First-principles data

r2SCAN0 gives orthorhombic CdSb (cadmium antimonide) (space group Pbca, #61) a calculated minimum direct energy gap of 1.54 eV. rVV10 predicts that Heusler Pd2TiIn has a net spin moment of 0.00 Bohr magnetons per atom. PET-OMATPES (a learned potential that was trained on r2SCAN), at its own relaxed structure and not DFT's predicts that B2 HfCo (space group Pm-3m) has a formation enthalpy of -0.43 eV atom⁻¹. In experiments on it, the formation enthalpy is -95 kJ/mol, or -0.4923 eV/atom (experimental value quoted from Guo and Kleppa). r²SCAN gives monoclinic K2CuGa3Se6 (space group C2/c, #15) a volume per atom of 26.4 Å³ per atom. In experiments on it, the volume is 26.18 Å³/atom (293 K, diffraction). optB86b-vdW predicts that spinel silver tungstate has a formation enthalpy of -1.31 eV atom⁻¹. When Ag2WO4 (phase not stated) is measured, the formation enthalpy is -965.71 kJ/mol. HSE06+D3 predicts that strontianite (strontium carbonate) has a volume per atom of 12.7 Å³ per atom. Experiment gives SrCO3 (Pnma) a volume of 12.95 Å³/atom (diffraction). HSE06 with spin-orbit coupling predicts that monoclinic K3Ta2AsS11 (space group Cc, #9) (structure relaxed at the r²SCAN level) has a calculated minimum direct energy gap of 2.83 eV. In the lab, it shows an optical gap of 2.21 eV (powder, electronic absorption spectroscopy). r2SCAN0 predicts that hexagonal Ti3SiC2 (titanium silicon carbide) (space group P6_3/mmc, #194) has a cell parameter a of 3.046 Å and a c-axis length of 17.549 Å. Experiment gives it a = 3.068, c = 17.67 Å (Ti3SiC2 type). LDA gives rock-salt ZrC (space group Fm-3m) a cell parameter a of 4.642 Å. In experiments on ZrC (Fm-3m), a = 4.685 Å. revPBE predicts that monoclinic LaVI5O16 (space group P2_1/c, #14) has a volume per atom of 17.4 Å³ per atom. Experimentally, LaVI5O16 (P21/c) has a volume of 15.52 Å³/atom (293 K, diffraction). PBE0 gives α-Li2IrO3 (space group C2/m) a G_iso of 49.0 GPa, a tensile modulus (isotropic) of 127 GPa, a ν_iso of 0.291, a c11 of 167 GPa, a c12 of 70.8 GPa and a c13 of 61.7 GPa. GGA-PBEsol predicts that orthorhombic Ba3Dy2P4S16 (space group Pbcn, #60) has a cell parameter a of 18.906 Å, a b lattice parameter of 10.192 Å and a c-axis length of 12.505 Å. As measured, Ba3Dy2P4S16 (Pbcn) has a = 19.112, b = 10.265, c = 12.602 Å (293 K, diffraction, on the paper's own axes). optB88-vdW predicts that wolframite-type MgWO4 (space group P2/c) has a cell parameter a of 4.703 Å, a b lattice parameter of 5.721 Å, a c-axis length of 4.958 Å and a lattice angle β of 90.52 °. In experiments on it, a = 4.689, b = 5.675, c = 4.928 Å (wolframite, powder x-ray diffraction, on the paper's own axes). BEEF-vdW predicts that B2 TiOs (space group Pm-3m, #221) has a formation enthalpy of -0.71 eV atom⁻¹. HSE predicts that BaNd2ZnO5 (space group I4/mcm) (remark: 4f levels left out) has a calculated bandgap energy of 4.54 eV. GGA-PBE predicts that zinc blende ZnS (space group F-43m, #216) has a longitudinal wave velocity vl of 5.33 km/s, a transverse speed of sound of 2.88 km/s and a Debye temperature θD of 348 K. Experimentally, ZnS (F-43m) has a longitudinal speed of sound of 5.51 km/s (β), a transverse speed of sound of 2.776 km/s (295 K, Voigt-Reuss-Hill average of measured elastic constants) and a Debye temperature of 341 K (sphalerite, 0 K).